Calculated properties

HSE06@PBE run on MgZnO2 (R-3m), +1.5% biaxial strain in the (0001) plane finished: calculated energy gap = 4.34 eV [experimental value: Mg0.5Zn0.5O (alloy): band gap = 4.5 eV (film, metastable solid solution)]
HSE06@PBE run on cubic ZnTe finished: calculated energy gap = 2.20 eV [experimental value: band gap = 2.26 eV (bulk)]
DFT-LDA run on NaNbO2 (P63/mmc, no. 194) finished: calculated energy gap = 1.41 eV
DFT-LDA run on SrMg2As2 (P-3m1, no. 164), with the lattice vectors of SrCd2As2 finished: calculated energy gap = 1.17 eV
GW (G0W0@PBE) run on rock-salt NaF (Fm-3m, no. 225), uniaxial ε_[111] = +2%, ε⊥ = 0 finished: calculated energy gap = 10.42 eV [experimental value: unstrained NaF (Fm-3m): band gap = 11.5 eV]
DFT (PBEsol) run on InBP2 (P3m1), on the lattice of GaBP2 finished: calculated energy gap = 0.00 eV
GW (G0W0@PBE) run on wurtzite BP (P63mc, no. 186), +2.4% equibiaxial strain in (11-20), other strain components zero finished: calculated energy gap = 1.72 eV [experimental value: unstrained BP (zinc blende, F-43m): band gap = 2.0 eV]
HSE06 hybrid DFT run on GeSi3 (Fmm2) (remark: doubtful: the step to a band edge, which was taken from another method's bands, may not hold here) finished: calculated energy gap = 0.68 eV
GW (G0W0@PBE) run on Al2PSb (P-4m2, no. 115), uniaxial strain ∥ [110]: +1.2% finished: calculated energy gap = 1.18 eV
DFT (PBEsol) run on AgBiS2 (R-3m, no. 166) finished: calculated energy gap = 0.34 eV [experimental value: AgBiS2 (alloy, Fm-3m): band gap = 0.79 eV (photothermal deflection spectroscopy)]
r2SCAN meta-GGA run on LaIrSi3 (I4mm, no. 107), (001) in-plane biaxial strain of +1% finished: calculated energy gap = 0.00 eV [experimental value: unstrained LaIrSi3 (I4mm): band gap = 0 eV (a metal, no gap)]
WC run on TaMo (Cmmm, no. 65) finished: calculated energy gap = 0.00 eV
HSE06@PBE run on CdSe (Cmc21, no. 36) finished: calculated energy gap = 1.43 eV [experimental value: CdSe (P63mc): band gap = 1.7 eV (bulk)]
WC run on rutile OsO2, under 15 GPa pressure finished: calculated energy gap = 0.00 eV
PBE0@PBE run on GaAl3As4 (P-4m2, no. 115) finished: calculated energy gap = 2.69 eV [experimental value: Ga0.25Al0.75As (alloy, F-43m): band gap = 2.0 eV (300 K, indirect, Schottky barrier photoresponse)]
GW (G0W0@LDA) run on ZB GaAs, under 1.5 GPa pressure finished: calculated energy gap = 1.15 eV [experimental value: GaAs (F-43m) at ambient pressure: band gap = 1.43 eV (bulk)]
DFT (PBEsol) run on CaF2 (Fm-3m), at 5 GPa finished: calculated energy gap = 7.50 eV [experimental value: CaF2 (Fm-3m) at ambient pressure: band gap = 12.2 eV]
DFT (PBEsol) run on HfWCN (P3m1, no. 156) finished: calculated energy gap = 0.00 eV
HSE06@PBE run on pyrite-type RuSe2, under 1.5 GPa pressure finished: calculated energy gap = 0.96 eV [experimental value: RuSe2 (Pa-3) at ambient pressure: optical gap = 1.0 eV (298 K)]
r2SCAN meta-GGA run on antifluorite Na2Se (Fm-3m) finished: calculated energy gap = 2.69 eV
GW (G0W0@PBE) run on cubic BAs, under 5 GPa pressure finished: calculated energy gap = 1.75 eV [experimental value: BAs (F-43m) at ambient pressure: band gap = 1.8 eV (approximate value)]
DFT (PBEsol) run on MoRuRhAl (P4mm, no. 99) finished: calculated energy gap = 0.00 eV
HSE06@PBE run on MgZn2SSe2 (I-4m2, no. 119) finished: calculated energy gap = 2.99 eV
PBEsol+SOC run on zinc-blende CdTe, (001) in-plane biaxial strain of +2% finished: calculated energy gap = 0.27 eV [experimental value: unstrained CdTe (F-43m): band gap = 1.5 eV (bulk)]